DFT results

We ran r2SCAN on Ca substituting for Mg (site 3 of 3) in Mg5P8 in C2/m (1 in 10) and found that its lattice constant a is 6.483 Å, its lattice constant b is 11.22 Å, its lattice constant c is 7.074 Å, its mean distance from the doped site to its 6 nearest neighbours is 2.894 Å and its change in volume per atom is 2.738 %.

When a molybdenum substitutional on magnesium (site 2 of 2) in clinopyroxene magnesium metagermanate in C2/c (8.33% Mo doping) is calculated with r2SCAN, the lattice constant a is 9.624 Å, the lattice constant b is 8.957 Å, the lattice constant c is 5.206 Å, the mean distance from the doped site to its 6 nearest neighbours is 2.134 Å and the change in volume per atom is 1.312 %.

We ran HSE06 on calcium diselenite (CaSe2O5) in C2/c and found that its lattice constant a is 8.221 Å, its lattice constant b is 11.61 Å and its lattice constant c is 6.310 Å.

We ran PBEsol on Fe5PtPdNi3 in P4mm and found that its lattice constant a is 2.581 Å, its lattice constant c is 17.80 Å, its density is 10.60 g/cm³, its mean distance to the nearest neighbour is 2.512 Å and its shortest distance between two atoms is 2.481 Å.

We ran r2SCAN on a tin substitutional on magnesium in Mg2PdAu6 in C2/m (1/8 substitution) and found that its lattice constant a is 12.52 Å, its lattice constant b is 3.970 Å, its lattice constant c is 6.571 Å, its mean distance from the doped site to its 12 nearest neighbours is 2.931 Å and its change in volume per atom is 0.940 %.

We ran r2SCAN on a gallium substitutional on aluminum in NbCo3Al2 in P4/mmm (1/8 substitution) and found that its lattice constant a is 2.780 Å, its lattice constant c is 9.424 Å, its mean distance from the doped site to its 8 nearest neighbours is 2.439 Å and its change in volume per atom is 0.138 %.

When MoWSi2Ge2 in Cmmm is calculated with r2SCAN, the lattice constant a is 4.627 Å, the lattice constant b is 8.002 Å, the lattice constant c is 4.616 Å, the density is 9.351 g/cm³, the mean distance to the nearest neighbour is 2.619 Å and the mean distance from Mo to its 10 nearest neighbours is 2.666 Å.

We ran r2SCAN on a ruthenium substitutional on iridium in IrCoSi in P4/nmm (1/8 substitution) and found that its lattice constant a is 3.534 Å, its lattice constant c is 5.832 Å, its mean distance from the doped site to its 9 nearest neighbours is 2.582 Å and its change in volume per atom is -0.169 %.

We ran r2SCAN on a strontium substitutional on barium in 2H-barium nickelate in P63/mmc (1/6 substitution) and found that its lattice constant a is 5.608 Å, its lattice constant c is 4.774 Å, its mean distance from the doped site to its 12 nearest neighbours is 2.870 Å and its change in volume per atom is -1.558 %.

When As substituting for Sb in U3Pd3Sb4 in I-43d (1 in 16) is calculated with PBEsol, the lattice constant a is 9.565 Å, the mean distance from the doped site to its 3 nearest neighbours is 2.614 Å and the change in volume per atom is -0.683 %.

We ran r2SCAN on PtTe in P42/mmc and found that its lattice constant a is 3.950 Å, its lattice constant c is 6.814 Å, its density is 10.08 g/cm³, its mean distance to the nearest neighbour is 2.608 Å and its shortest distance between two atoms is 2.608 Å.

We ran r2SCAN on Mg4La2PdAu in Amm2 and found that its lattice constant a is 8.247 Å, its lattice constant b is 4.481 Å and its lattice constant c is 10.51 Å.

When a lithium substitutional on copper (site 2 of 5) in Y2Cu7Al in P-4m2 (1/28 substitution) is calculated with r2SCAN, the lattice constant a is 3.817 Å, the lattice constant c is 10.97 Å, the mean distance from the doped site to its 8 nearest neighbours is 2.596 Å and the change in volume per atom is 0.414 %.

We ran PBEsol on TaVO5 in P4/n and found that its lattice constant a is 6.801 Å, its lattice constant c is 3.973 Å, its density is 5.636 g/cm³, its mean distance to the nearest neighbour is 1.741 Å and its shortest distance between two atoms is 1.706 Å.

We ran r2SCAN on RbKPdC2 in P3m1 and found that its lattice constant a is 5.256 Å and its lattice constant c is 5.271 Å.

We ran PBEsol on an erbium substitutional on vanadium in gurimite (barium orthovanadate) (1/8 substitution) and found that its lattice constant a is 5.752 Å, its lattice constant c is 21.21 Å, its mean distance from the doped site to its 4 nearest neighbours is 2.012 Å and its change in volume per atom is 1.478 %.

We ran r2SCAN on Ti2V4W3 in P-3m1 and found that its lattice constant a is 4.370 Å, its lattice constant c is 8.047 Å, its density is 10.62 g/cm³, its mean distance to the nearest neighbour is 2.650 Å and its shortest distance between two atoms is 2.643 Å.

We ran r2SCAN on In7NP6 in Imm2 and found that its lattice constant a is 4.084 Å, its lattice constant b is 28.74 Å and its lattice constant c is 5.738 Å.

We ran r2SCAN on Pt6ZnSb in Fm-3m and found that its lattice constant a is 7.940 Å.

When Zr substituting for Np in NpTe in Fm-3m (1 in 16) is calculated with PBEsol, the lattice constant a is 6.079 Å, the mean distance from the doped site to its 6 nearest neighbours is 2.985 Å and the change in volume per atom is -0.989 %.

When CdZn5SeTe5 in P3m1 is calculated with r2SCAN, the lattice constant a is 4.317 Å and the lattice constant c is 21.30 Å.

When a cadmium substitutional on thallium in Cs2TlVSe4 in I-42m (1/4 substitution) is calculated with r2SCAN, the lattice constant a is 8.624 Å, the lattice constant c is 7.592 Å, the mean distance from the doped site to its 4 nearest neighbours is 2.737 Å and the change in volume per atom is -2.051 %.

When a sodium substitutional on titanium in delta′-dititanium nitride in I41/amd (1/20 substitution) is calculated with r2SCAN, the lattice constant a is 4.144 Å, the lattice constant c is 8.894 Å, the mean distance from the doped site to its 3 nearest neighbours is 2.238 Å and the change in volume per atom is 1.236 %.

When an antimony substitutional on titanium in HfTiSe4 in P2/m (1/4 substitution) is calculated with r2SCAN+D3(BJ), the lattice constant a is 6.091 Å, the lattice constant b is 3.706 Å, the lattice constant c is 6.421 Å, the mean distance from the doped site to its 6 nearest neighbours is 2.738 Å and the change in volume per atom is 2.606 %.

We ran HSE06 on lanthana (La2O3) in R-3c and found that its lattice constant a is 6.220 Å and its lattice constant c is 15.72 Å.

When w-BN in P63mc is calculated with HSE06, the lattice constant a is 2.535 Å and the lattice constant c is 4.191 Å. Measurements on it find a = 2.55, c = 4.215 Å (wurtzite (B4), X-ray powder diffraction).

When CaAuBi in F-43m is calculated with r2SCAN, the lattice constant a is 6.908 Å, the density is 8.988 g/cm³, the mean distance to the nearest neighbour is 2.991 Å and the shortest distance between two atoms is 2.991 Å. In the lab, it shows a = 6.851 Å (diffraction).

We ran r2SCAN on Pd7InGe2 in I4/mmm and found that its lattice constant a is 4.040 Å, its lattice constant c is 19.84 Å, its density is 10.31 g/cm³, its mean distance to the nearest neighbour is 2.560 Å and its shortest distance between two atoms is 2.475 Å.

We ran r2SCAN on In4N2PAs in P1 and found that its lattice constant a is 3.860 Å, its lattice constant b is 6.712 Å, its lattice constant c is 6.843 Å, its density is 5.874 g/cm³, its mean distance to the nearest neighbour is 2.286 Å and its mean distance from As to its 4 nearest neighbours is 2.558 Å.

When MnPt8 in I4/mmm is calculated with PBEsol, the lattice constant a is 8.265 Å, the lattice constant c is 3.892 Å, the density is 20.19 g/cm³, the mean distance to the nearest neighbour is 2.712 Å and the mean distance from Pt to its 12 nearest neighbours is 2.758 Å.

We ran r2SCAN on a magnesium substitutional on chromium in β-chromium(III) arsenate (1/8 substitution) and found that its lattice constant a is 8.966 Å, its lattice constant b is 6.280 Å, its lattice constant c is 4.791 Å, its mean distance from the doped site to its 6 nearest neighbours is 2.070 Å and its change in volume per atom is 0.316 %.

When a hafnium substitutional on tantalum in barium magnesium tantalate (Ba3MgTa2O9) in P-3m1 (1/6 substitution) is calculated with r2SCAN, the lattice constant a is 5.798 Å, the lattice constant c is 7.128 Å, the mean distance from the doped site to its 6 nearest neighbours is 2.084 Å and the change in volume per atom is 0.963 %.